Simulation summary

W2VN3 in P-6m2 was studied in RPBE, where its computed band gap equals 0.00 eV.

Within DFT-PBE, delta-AuSn (+3% (11-20) biaxial strain) is found to have a computed band gap of 0.00 eV. Experiment gives unstrained AuSn (B8_1, P63/mmc) a band gap of 0 eV (a metal, no gap).

Within GW (G₀W₀@PBE), rutile GeO2 in P42/mnm is found to have a computed band gap of 3.70 eV. Experiment gives GeO2 (P42/mnm) a band gap of 4.68 eV (rutile).

YPt2 in Fd-3m (on the lattice of YIr2) was studied in DFT (LDA), where its computed band gap equals 0.00 eV. In experiments on unstrained YPt2 (C15, Fd-3m), the band gap is 0 eV (a metal, no gap).

Within DFT-PBEsol, RbBiS2 in R-3m is found to have a computed band gap of 1.32 eV. Experimentally, it has a band gap of 1.36 eV (300 K, thermal gap).

Within DFT-PBEsol, Sc2InN3 in P-3m1 is found to have a computed band gap of 0.95 eV.

Sc2BC2 in I4/mmm was studied in WC, where its computed band gap equals 0.00 eV.

Ni3Si in Pm-3m (-0.8% uniaxial strain along [110]) was studied in DFT (LDA), where its computed band gap equals 0.00 eV. As measured, unstrained Ni3Si (Pm-3m) has a band gap of 0 eV (metallic, no gap).

Within PBEsol+D3(BJ)+SOC, rock-salt calcium telluride in Fm-3m (external pressure of 4 GPa) is found to have a computed band gap of 0.61 eV. Experimentally, CaTe (Fm-3m) at ambient pressure has an optical gap of 4.1 eV.

rock-salt calcium selenide in Fm-3m (+2% (001) biaxial strain) was studied in r2SCAN+rVV10, where its computed band gap equals 2.52 eV. Measurements on unstrained CaSe (NaCl type, Fm-3m) find a band gap of 3.85 eV (single crystal, 2 K, indirect, X conduction band to Γ valence band).

Within TPSS, ε-titanium hydride is found to have a computed band gap of 0.00 eV. When TiH2 (Fm-3m) is measured, the band gap is 0 eV (metallic, no gap).

α-lithium aluminate in R-3m (+3.38% [0001]/[1-100] shear strain) was studied in HSE06@PBE, where its computed band gap equals 8.27 eV.

Within GW (G₀W₀@PBE), ZnSe in F-43m (on the lattice of ZnS) is found to have a computed band gap of 3.13 eV. Experimentally, unstrained ZnSe (phase not stated) has a band gap of 2.7 eV (300 K, direct; zincblende and wurtzite not distinguished).

2H-tin disulfide in P-3m1 (-0.8% (0001) biaxial strain) was studied in GW (G₀W₀@PBE), where its computed band gap equals 2.04 eV. In the lab, unstrained SnS2 (P-3m1) shows a band gap of 2.28 eV (single crystal, 300 K, indirect, XPS and IPES).

Within GW (G₀W₀@PBE), B2NP in P3m1 (at 1.5 GPa) is found to have a computed band gap of 1.24 eV.

Ga2AlN3 in I-4m2 was studied in optB86b-vdW, where its computed band gap equals 2.38 eV. When Ga2AlN3 (alloy, P63mc) is measured, the band gap is 4.09 eV (film, photoluminescence peak).

orthorhombic silicon disulfide was studied in r2SCAN+rVV10, where its computed band gap equals 3.11 eV.

Al2AsSb in P-4m2 was studied in DFT-PBE, where its computed band gap equals 0.74 eV.

AuAg2In in P-3m1 was studied in DFT-PBE, where its computed band gap equals 0.00 eV.

Within GW (G₀W₀@PBE), β-H2CdO2 (-0.8% (0001) biaxial strain) is found to have a computed band gap of 3.39 eV. In experiments on H2CdO2 (P-3m1), the band gap is 4.45 eV (nanostructure, 40 nm, optical absorption).

wurtzite zinc sulfide in P6_3mc (external pressure of 8 GPa) was studied in GW (G₀W₀@PBEsol), where its computed band gap equals 3.81 eV. In experiments on ZnS (2H, P63mc) at ambient pressure, the band gap is 3.91 eV (2 K, gap at Gamma).

BeCd3Te4 in P-43m was studied in HSE06@PBE, where its computed band gap equals 2.03 eV.

hexagonal diamond silicon in P6_3/mmc (external pressure of 4 GPa) was studied in HSE06@PBE, where its computed band gap equals 0.88 eV. In experiments on Si (4-layer polytype, P63/mmc) at ambient pressure, the band gap is 1.2 eV (optical transmission).

Within GLLB-SC, 2H-AgInO2 in P63/mmc is found to have a computed band gap of 1.38 eV. When AgInO2 (R-3m) is measured, the band gap is 2.0 eV.